Compound	Space group	Case	Functional	Remark	Result	expt.
rutile tin(IV) oxide	-	-	PW91	doubtful: the gap is so narrow that the bands may be crossed or inverted	calculated VBM–CBM gap 0.05 eV	band gap = 3.7 eV (rutile, 0 K)
calcite-type InBO3	R-3c	-1% biaxial strain in the (0001) plane	GGA-PBEsol	-	lowest ω$_{opt}$(Γ) (< 0 if imaginary) 144.1 1/cm; mean electronic dielectric constant ε$_{∞}$ 3.663; polarization-averaged long-wavelength refractive index 1.914; double refraction (n$_{e}$ − n$_{o}$) -0.119	unstrained InBO3 (R-3c): refractive index = 1.8782 (at 589.3 nm, in the basal plane, minimum-deviation prism)
SiGe	Pmma	-0.8% uniaxial strain along [001]	GGA-PBEsol	-	maximum distance from Ge to its first-shell neighbors 2.439 Å; strain averaged over the two transverse directions 0.228 %	-
TaMo2GeSi5	Cm	-	MACE-MPA-0 (machine-learned potential)	-	volume per atom 14.1 Å3/atom	-